Computed values

Formula; Space group; System; Functional; Remark; Result; observed
ordered ScInTe1.75Se0.25; #160; -; r2SCAN; -; "density 5.470 g/cm³; mean distance to the nearest neighbour 2.977 Å; lattice constant a 8.320 Å; lattice constant c 24.47 Å; mean distance from Te to its 3 nearest neighbours 2.956 Å; mean distance from Se to its 3 nearest neighbours 2.693 Å"; -
Hf6Zr2Ti2Se19Cl; -; sheet; TM; -; density of states within about 0.4 eV of the Fermi level 0.283 states/eV per atom; -
Sr2CuO3; #71; antimony dopant on a copper site (Sb_Cu), 1 in 5; PBEsol; -; substitution energy 0.10 eV; -
beta-RuP4; #2; -; MGGAC; -; "onset of strong absorption (10 per μm) 2.344 eV; reflectance at 589 nm 38.80 %; refractive index at 589 nm 4.298; extinction coefficient at 589 nm 0.147; refractive index at 193 nm 2.444; extinction coefficient at 193 nm 2.867"; -
NaGaGeO4; #82; nitrogen dopant on an oxygen site (N_O), 1 in 20; PBEsol; -; "net spin moment of the cell 1 μB; largest spin moment on one atom 0.656 μB"; -
PbTe2; Pa-3; (001) surface, 11.4 Å film; LDA; -; ionization potential 4.47 eV; -
Zr5Pb3Se; P63/mcm; neutral Se vacancy, 36-atom cell, from the pure elements; SOGGA; doubtful: it includes the strain energy of another functional's geometry; formation energy 2.39 eV; -
ZnSnO3; #160; isolated sheet, 3 layers; rev-vdW-DF2; -; computed band gap 0.00 eV; bulk ZnSnO3 (R-3): optical gap = 3.7 eV (at an unstated temperature, by optical absorption)
In5NP2As2; Cm; neutral In vacancy (site 3 of 5), 30-atom cell; r2SCAN; -; computed gap between filled and empty levels 0.000 eV; -
Pb7S2Te5; #2; aluminum dopant on a lead site (Al_Pb) (next to 6 Te), 1 in 14; r2SCAN; -; "lattice constant a 4.491 Å; lattice constant b 9.967 Å; lattice constant c 10.98 Å; mean distance from the doped site to its 6 nearest neighbours 2.960 Å; change in volume per atom -2.276 %"; -
Ta2W3Mo4; #164; hafnium dopant on a molybdenum site (Hf_Mo) (next to 1 Mo, 3 Ta and 4 W), 1 in 16; r2SCAN; -; substitution energy 0.50 eV; -
alpha-cristobalite GeO2; #92; cobalt dopant on a germanium site (Co_Ge), 1 in 8; r2SCAN+rVV10; -; substitution energy 3.51 eV; -
LiSr2CuO4; #123; neutral copper vacancy defect (v_Cu), 32-atom cell, from the pure elements; PBEsol; -; formation energy 4.60 eV; -
Nb3Te2; #139; neutral niobium vacancy defect (v_Nb) (9-fold site), 25-atom cell; vdW-DF3-opt1; -; density of states within about 0.4 eV of the Fermi level 0.642 states/eV per atom; -
FrCuCl3; #15; neutral copper vacancy defect (v_Cu), 30-atom cell; HSE06; -; "computed widest gap near the Fermi level 2.881 eV; computed gap between filled and empty levels 1.205 eV; net spin moment of the cell 3 μB; largest spin moment on one atom 0.661 μB"; -
(110)-oriented TiVMoCo surface; #99; 10.6 Å film; optB86b-vdW; doubtful: it includes the strain energy of another functional's geometry; surface energy 2.60 J/m2; -
Mg2Ir2Li3Zn; C222; -; PBEsol; doubtful: the cell and its end members may not have kept one structure; energy of mixing from MgIrZn2 and MgIrLi2 in the I4/mmm structure -30.86 meV/atom; -
ordered Zr0.5Ti0.5NbN2; #156; phosphorus dopant on a nitrogen site (P_N) (next to 3 Nb and 3 Ti), 1 in 16; SevenNet-0 (machine-learned potential); -; substitution energy 1.74 eV; -
KMg3CdP3; #25; -; HSE06; -; "lattice constant a 4.335 Å; lattice constant b 4.353 Å; lattice constant c 10.20 Å; density 2.737 g/cm³; mean distance to the nearest neighbour 2.708 Å; mean distance from K to its 20 nearest neighbours 3.995 Å"; -
LaTi2O6; #121; -; MACE-MPA-0 (machine-learned potential); -; formation energy -3.08 eV/atom; -
LaYAl2O6; Imm2; neutral Y vacancy, 40-atom cell; PBEsol; doubtful: the moment doesn't fit the electron count, so bands are partly filled on this k-mesh; "computed widest gap near the Fermi level 4.236 eV; computed gap between filled and empty levels 0.000 eV"; -
ordered Ag2Te0.5S2.5; #87; -; BEEF-vdW; doubtful: it includes the strain energy of another functional's geometry; formation energy 0.00 eV/atom; -
YNi2Al3; #191; neutral yttrium vacancy defect (v_Y) (18-fold site), 36-atom cell; AM05; -; density of states within about 0.4 eV of the Fermi level 0.472 states/eV per atom; -
Pd3SbO8; #166; neutral helium interstitial (He_i), 24-atom cell; PBEsol; -; density of states within about 0.4 eV of the Fermi level 0.491 states/eV per atom; -
(311)-oriented L12 Pt3In surface; -; 4.8 Å film; r2SCAN; -; work function 4.85 eV; -
ScRhAu2; #123; neutral gold-on-scandium antisite defect (Au_Sc), 32-atom cell, from the pure elements; r2SCAN+SOC; doubtful: it includes the strain energy of another functional's geometry; formation energy 3.28 eV; -
CoPdNi3; R3m; (11-20) surface, 5.1 Å film; PBEsol; -; work function 4.65 eV; -
TiSnPtS6; #146; isolated sheet, 4 layers; r2SCAN+D3(BJ); doubtful: the cells may differ in a second way, such as a distortion that only some of them made, so their differences needn't come from the stated change; electron affinity 5.71 eV; -
AgAlO2; Pna21; Ir substituting for Ag, 1 in 8; SevenNet-0 (machine-learned potential); -; substitution energy 2.52 eV; -
Mn2Ni3Si; #194; germanium dopant on a silicon site (Ge_Si), 1 in 6; r2SCAN; -; substitution energy 0.73 eV; -
Fe3Pt2Pd; #123; -; rev-vdW-DF2; doubtful: it includes the strain energy of another functional's geometry; formation energy -0.14 eV/atom; -
ScNbP; #62; -; PET-OMat-S (machine-learned potential); -; volume 17.2 Å³/atom; -